Crystal	Symmetry	Case	Functional	Remark	Highest optical phonon frequency at Γ [1/cm]	experiment
InAl$_3$As$_2$Sb$_2$	R3m	-	DFT (PBEsol)	without LO-TO splitting	359	-
BaRh$_2$GeAs	I4mm	-	DFT (r2SCAN)	without LO-TO splitting	260	-
SnGe$_6$S$_3$Te$_4$	Cm	-	PET-MAD-S 1.6 (machine-learned potential)	doubtful: it relaxed to a cell whose proportions differ from the given one's by over 8%; without LO-TO splitting	267	-
BaO	P6$_3$mc	-	DFT (r2SCAN)	without LO-TO splitting	374	BaO (Fm-3m): highest zone-centre phonon = 146 cm⁻¹ (infrared TO mode)
CsCd$_4$P$_2$As	P4/mmm	with the lattice vectors of CsMg$_4$P$_2$As	DFT (r2SCAN)	without LO-TO splitting	267	-
In$_2$Se$_2$BrI	Cm	-	DFT (LDA)	doubtful: it relaxed to a cell whose proportions differ from the given one's by over 8%; without LO-TO splitting	229	-
Hf$_3$GeO$_8$	Pmmm	-	DFT (r2SCAN)	doubtful: two programs disagree under PBEsol; without LO-TO splitting	860	-
TiPtS$_2$Se$_2$	P$\bar{3}$m1	at 4.5 gigapascals	rVV10	without LO-TO splitting	336	-
Ga$_2$Al$_2$AsSb$_3$	P3m1	biaxially strained by -2% in the (11$\bar{2}$0) plane	PET-MAD-S 1.6 (machine-learned potential)	without LO-TO splitting	345	-
ScIn2AlN4	R3m	-	PET-MAD-S 1.6+D3(BJ) (machine-learned potential)	without LO-TO splitting	685	-
V$_3$Zn$_6$Al$_2$Ga	C2/m	biaxially strained by -0.75% in the (001) plane	DFT (r2SCAN)	without LO-TO splitting	367	-
ZrPtZnIn	F$\bar{4}$3m	-	DFT (PBEsol)	without LO-TO splitting	173	-
Hf2ZrSSe5	Cm	-1% biaxial strain in the (001) plane	MACE-MPA-0+D3(BJ) (machine-learned potential)	without LO-TO splitting	295	-
fluorite-type SrCl$_2$	Fm$\bar{3}$m	ε = -2.4% along [110], all other strain components zero	MACE-MPA-0+D3(BJ) (machine-learned potential)	without LO-TO splitting	193	-
LaIr$_3$Pt$_2$	P6/mmm	-	DFT (PBEsol)	without LO-TO splitting	217	-
CrSi$_2$	Fddd	+3% biaxial (001) strain at constant perpendicular cell length	PET-OMat-S (machine-learned potential)	without LO-TO splitting	457	unstrained CrSi2 (P6422): highest zone-centre phonon = 456 cm⁻¹ (single crystal, 295 K, circularly polarised Raman)